Simulation summary

| formula | space group | case | method | result | expt. |
|---|---|---|---|---|---|
| Al2PAs | R3m | Se substituting for As, 1 in 13 | DFT (PBEsol) | lattice parameter a 3.938 angstrom; lattice constant c 19.34 angstrom; mean dopant-site bond length (CN = 4) 2.524 angstrom; ΔV_atom/V_atom -0.280 % | - |
| 4H-CSi | - | gallium substitutional on silicon (site 1 of 2), sublattice concentration 1/16 | r2SCAN meta-GGA | lattice parameter a 3.085 angstrom; lattice constant c 10.15 angstrom; mean dopant-site bond length (CN = 4) 1.994 angstrom; ΔV_atom/V_atom 1.210 % | - |
| WMoC | P21/c | - | DFT (PBEsol) | lattice parameter a 5.177 angstrom; cell length b 4.709 angstrom; lattice constant c 6.027 angstrom; mass per unit volume 13.19 g/cc; average nearest-neighbour interatomic distance 2.089 angstrom; interaxial angle β in the conventional cell 90.37 degrees | - |
| trigonal GaInSb2 | P3m1, trigonal | - | DFT (PBEsol) | lattice parameter a 4.449 angstrom; lattice constant c 7.365 angstrom; mass per unit volume 5.629 g/cc; average nearest-neighbour interatomic distance 2.698 angstrom; average distance from In to its 4 nearest neighbors 2.788 angstrom | - |
| cubic perovskite BaF3Li | - | calcium substitutional on barium, sublattice concentration 1/8 | DFT (PBE) | lattice parameter a 4.046 angstrom; ΔV_atom/V_atom 0.126 % | - |
| tetragonal CuKMnS2 | I-4m2, tetragonal | - | DFT (PBEsol) | lattice parameter a 3.880 angstrom; lattice constant c 13.12 angstrom; mass per unit volume 3.728 g/cc; average nearest-neighbour interatomic distance 2.574 angstrom; separation of the closest pair of atoms 2.384 angstrom | - |
| MoSi3C4 | P3m1 | - | DFT (PBEsol) | lattice parameter a 3.088 angstrom; lattice constant c 10.58 angstrom | - |
| trigonal C3Ta2Zr | P-3m1, trigonal | - | r2SCAN meta-GGA | lattice parameter a 3.207 angstrom; lattice constant c 7.869 angstrom | - |
| Mg4O5Zn | - | slab model of the (100) surface, thickness ≈ 9 Å, indexed as {211} in the underlying cubic cell | DFT (PBEsol) | lattice parameter a 2.989 angstrom; cell length b 7.312 angstrom; average nearest-neighbour interatomic distance 1.965 angstrom; thickness d from the bottommost to the topmost atom 7.699 angstrom | - |
| tetragonal Cu2S | P4_32_12, tetragonal | - | r2SCAN meta-GGA | lattice parameter a 4.059 angstrom; lattice constant c 10.60 angstrom; mass per unit volume 6.051 g/cc; average nearest-neighbour interatomic distance 2.272 angstrom; separation of the closest pair of atoms 2.272 angstrom | a = 3.996, c = 11.287 Å (diffraction), density 5.93 g/cm³ (tetragonal, quenched high-pressure form, specific gravity) |
| monoclinic O4SiTi | C2, monoclinic | - | DFT (PBE) | lattice parameter a 5.645 angstrom; cell length b 9.775 angstrom; lattice constant c 9.166 angstrom; mass per unit volume 1.838 g/cc; average nearest-neighbour interatomic distance 1.680 angstrom; interaxial angle β in the conventional cell 90.01 degrees | - |
| MoSeTe | P-6m2 | Sb substituting for Mo (next to 6 Te), 1 in 8 | rev-vdW-DF2 | lattice parameter a 3.447 angstrom; lattice constant c 14.13 angstrom; mean dopant-site bond length (CN = 6) 2.979 angstrom; ΔV_atom/V_atom 4.834 % | - |